{"compound": "WSeTe", "system": "freestanding sheet", "method": "PBEsol", "remark": "doubtful", "ionization energy [eV]": 5.33}
{"compound": "In4TeSe2S", "space_group": "P3m1", "system": "neutral Te_Se (site 1 of 2), 32 atoms/cell", "method": "HSE06@PBE", "computed widest gap near the Fermi level [eV]": 0.886, "computed gap between filled and empty levels [eV]": 0.886}
{"compound": "rock-salt lithium chloride", "space_group": "Fm-3m", "experiment": "electronic permittivity = 2.78, refractive index = 1.66 (rocksalt, single crystal)", "method": "RPBE+D3", "mean electronic relative permittivity": 2.902, "long-wavelength refractive index (mean over directions)": 1.703, "birefringence (extraordinary less ordinary index)": 0.000}
{"compound": "wurtzite cadmium sulfide(11-20) surface", "space_group": "P6_3mc", "system": "slab thickness = 10.3 Å", "experiment": "bulk CdS (wurtzite, P63mc): band gap = 2.42 eV (at Γ)", "method": "PBE+D3(BJ)", "computed band gap [eV]": 1.78}
{"compound": "WMo3Se8", "space_group": "Pmm2", "system": "neutral Mo_Se (site 4 of 4), 24 atoms/cell", "method": "rev-vdW-DF2", "net spin moment of the cell [μB]": 2.003, "largest spin moment on one atom [μB]": 1.508}
{"compound": "In3GaSe4", "space_group": "P3m1", "method": "MACE-MPA-0+D3(BJ) (machine-learned potential)", "volume [Å³ per atom]": 28.9}
{"compound": "MgHg2STe2(11-20) surface", "space_group": "P3m1", "system": "slab thickness = 8.9 Å", "method": "HSE06", "computed band gap [eV]": 1.85}
{"compound": "Hg2Mg3S4Se(11-20) surface", "space_group": "R3m", "system": "slab thickness = 6.2 Å", "method": "PBEsol", "mean distance to the nearest neighbour [Å]": 2.441, "distance between the film's outermost nuclei [Å]": 4.866, "shortest distance between two atoms [Å]": 2.362}
{"compound": "rhombohedral antimony triiodide", "space_group": "R-3", "system": "freestanding sheet, 2-layer stack", "method": "rev-vdW-DF2", "cleavage energy [J/m²]": 0.20}
{"compound": "FeB-type hafnium monosilicide(100) surface", "space_group": "Pnma", "system": "slab thickness = 13.7 Å", "method": "rVV10", "remark": "doubtful: it includes the strain energy of another functional's geometry", "surface energy [J/m²]": 2.63}
{"compound": "TaWMo2S8", "space_group": "Pmm2", "system": "neutral W_S (next to 1 Mo and 2 W), 24 atoms/cell", "method": "r2SCAN+rVV10", "mean outward shift of the defect site's first shell of neighbours [Å]": -0.223, "largest shift of a host atom [Å]": 0.339}
{"compound": "BiSb3S3Te3", "space_group": "Cm", "system": "freestanding sheet, 2-layer stack", "method": "HSE06@PBE", "remark": "doubtful: the step to a band edge, which was taken from another method's bands, may not hold here", "computed band gap [eV]": 0.54}
{"compound": "Mo4Se3Te5", "space_group": "Pm", "system": "W_Mo (site 3 of 4), 1-in-8 replacement", "method": "PBE", "density of states within about 0.4 eV of the Fermi level [states/eV per atom]": 0.355}
{"compound": "B2 NiAl", "space_group": "Pm-3m", "system": "(110) surface, 8.2 Å film", "method": "SevenNet-l3i5 (machine-learned potential)", "surface energy [J/m²]": 1.48}
{"compound": "GaBSb2", "space_group": "P-4m2", "system": "neutral Ga_B, 64 atoms/cell", "method": "PBE", "mean outward shift of the defect site's first shell of neighbours [Å]": 0.286, "largest shift of a host atom [Å]": 0.287}
{"compound": "PdSn4", "space_group": "Ccce", "system": "(110) surface, 8.6 Å film", "method": "PBE", "surface energy [J/m²]": 0.50}
{"compound": "SnSb2Te4", "space_group": "R-3m", "experiment": "formation enthalpy = -143.6 kJ/mol (powder, 298 K, EMF of concentration cells)", "method": "PET-OMAD-S (machine-learned potential)", "remark": "doubtful: it includes the strain energy of another functional's geometry", "formation energy [eV per atom]": -0.17}
{"compound": "PdNiGeSi(010) surface", "space_group": "P2_1/m", "system": "slab thickness = 6.9 Å", "method": "PBEsol", "density of states within about 0.2 eV of the Fermi level [states/eV per atom]": 0.415}
{"compound": "BAl2P2As", "space_group": "Imm2", "system": "(100) surface, 7.3 Å film", "method": "r2SCAN", "ionization energy [eV]": 5.80}
{"compound": "TiTaSi4(100) surface", "space_group": "Pmma", "system": "slab thickness = 7.1 Å", "method": "PW91", "computed band gap [eV]": 0.00}
{"compound": "Sc2GaN3", "space_group": "Immm", "method": "r2SCAN+D3(BJ)", "volume [Å³ per atom]": 10.7}
{"compound": "WPtPd(100) surface", "space_group": "Imm2", "system": "slab thickness = 5.5 Å", "method": "PBE", "work function [eV]": 4.89}
{"compound": "6H-SiC", "space_group": "P63mc", "system": "P substituting for Si (site 1 of 3), 1 in 24", "method": "RPBE", "remark": "doubtful", "net spin moment of the cell [μB]": 0.216, "largest spin moment on one atom [μB]": 0.024}
{"compound": "Ga4TeSe2S", "space_group": "Cm", "method": "r2SCAN+D3(BJ)", "mean distance from Se to its 3 nearest neighbours [Å]": 2.465, "mean distance from Te to its 3 nearest neighbours [Å]": 2.607}